| compound | symmetry | system | experiment | functional | remark | result |
|---|---|---|---|---|---|---|
| In2Zn2CdO6 | No. 160 | - | - | PBE | - | V/N 14.0 Å3/atom |
| HfSTe | - | two-dimensional crystal, keeping the MoSTe lattice | - | PBEsol+SOC | - | density of states within about 0.2 eV of the Fermi energy 1.059 states/eV per atom |
| ScBAs2 | No. 8 | - | - | PBE | - | V/N 17.5 Å3/atom |
| α-quartz SiO2 | P3121 | at 20 GPa | SiO2 (P42/mnm) at ambient pressure: optical gap 8.75 eV (single crystal, 290 K, optical absorption threshold) | PBE | - | calculated smallest valence-to-conduction band gap at the same k-point 6.676 eV |
| IrTaS4 | No. 10 | - | - | PBE+D3(BJ) | - | E_f -0.78 eV/atom |
| SnO | Fm-3m | - | SnO (P4/nmm): volume 17.46 Å³/atom (diffraction) | optB88-vdW | - | V/N 17.3 Å3/atom |
| Au5In3O4 | No. 12 | - | - | LAK | doubtful: it includes the strain energy of another functional's geometry | E_f -0.42 eV/atom |
| ScN | No. 194 | - | - | PBE | - | hole effective mass (harmonic mean over directions) 0.342 m0 |
| GaYS3 | No. 161 | under 0.5 GPa | - | PBE0@PBE | - | calculated bandgap energy 3.84 eV |
| gamma-P3N5 | - | (001)-plane biaxial strain: -3.6% | unstrained P3N5 (Imm2): volume 9.25 Å³/atom (diffraction) | PET-OMat-S+D3(BJ) (machine-learned potential) | - | V/N 8.7 Å3/atom |
| fcc In | - | - | - | PBE | - | density of states within about 0.2 eV of the Fermi energy 0.453 states/eV per atom; average Fermi velocity 14.57 10⁵ m/s |
| κ-carbide AlFe3C | - | - | - | PBE | doubtful; without LO-TO splitting | highest phonon wavenumber at q = 0 (without LO–TO splitting) 672 1/cm |
| B6P | No. 166 | under 6 GPa | - | PBE | - | lowest optical phonon frequency at Γ (imaginary shown as negative) 329.2 1/cm |
| ordered InP0.5As0.25Sb0.25 | No. 6 | under uniaxial strain of +0.75% in the [001] direction | - | r²SCAN | - | lattice parameter a 7.502 Å; unit-cell parameter b 4.312 Å; c lattice constant 7.569 Å; mass density 5.173 g/cm³; average nearest-neighbor distance 2.609 Å; minimum first-shell distance around As 2.617 Å |
| VTaO5 | No. 31 | - | - | PBEsol0 | - | calculated bandgap energy 3.92 eV |
| Te5Se7 | P1 | - | - | r²SCAN+D3(BJ) | doubtful: it relaxed to a cell whose proportions differ from the given one's by over 8% | V/N 30.0 Å3/atom |
| K2NiF4-type TiSr2O4 | - | - | volume 13.58 Å³/atom (diffraction) | optB88-vdW | - | V/N 13.9 Å3/atom |
| EuGe2-type BaSi2 | - | - | BaSi2 (Pnma): formation enthalpy -140 kJ/mol (powder, Knudsen effusion vapour pressures) | PBE | - | E_f -0.36 eV/atom |
| AgKO | No. 216 | - | - | PBE | doubtful: the cell is unstable against strain in DFT | single-crystal elastic constant C11 92.10 GPa; single-crystal elastic constant C12 16.65 GPa; single-crystal elastic constant C44 -149.4 GPa |
| TiO2 | No. 20 | - | TiO2 (rutile, P42/mnm): highest zone-centre phonon 826 cm⁻¹ (Raman) | LDA | without LO-TO splitting | highest phonon wavenumber at q = 0 (without LO–TO splitting) 1037 1/cm |
| Sn3TiBa4O12 | No. 229 | - | - | SevenNet-0 (machine-learned potential) | - | V/N 14.3 Å3/atom |
| FeCu2F6 | No. 136 | - | - | PBE+U | - | lattice parameter a 4.788 Å; c lattice constant 9.664 Å |
| PbSn3Se4 | No. 221 | - | - | PBEsol | - | lattice parameter a 5.985 Å; mass density 6.811 g/cm³; average nearest-neighbor distance 2.992 Å |
| Mg2CdPI2Cl | P4/mmm | -2% uniaxial strain along [001] | - | PBE | - | V/N 26.6 Å3/atom |
| Rh13Gd2ErC2 | No. 191 | - | - | PBE+U | - | V/N 15.8 Å3/atom |
| SbI3 | R-3 | on the lattice of AsI3 | - | rev-vdW-DF2 | - | hole effective mass (harmonic mean over directions) 0.719 m0 |
| YAlO3 | R3 | - | - | PBE0@PBE | - | calculated bandgap energy 6.60 eV |
| TlTi5S8 | C2/m | - | - | PBEsol | - | density of states within about 0.4 eV of the Fermi energy 0.570 states/eV per atom |
| ordered Sn0.75Ge0.25S0.25Se1.75 | - | two-dimensional crystal, -1% in-plane biaxial strain | - | SCAN | doubtful | electron affinity (EA) 5.39 eV |
| ordered CaZr0.5Ti0.5O3 | No. 123 | keeping the Pb2ZrTiO6 lattice | - | r²SCAN+rVV10 | - | single-crystal elastic constant C33 297.1 GPa; single-crystal elastic constant C44 79.21 GPa |
| hexagonal diamond Si | - | (10-10)-plane biaxial strain: +1% | unstrained Si (4-layer polytype, P63/mmc): band gap 1.2 eV (optical transmission) | PBE | - | calculated bandgap energy 0.35 eV |
| TaBiSr2O6 | No. 25 | - | - | r²SCAN | doubtful | average electron effective mass 2.15 m0 |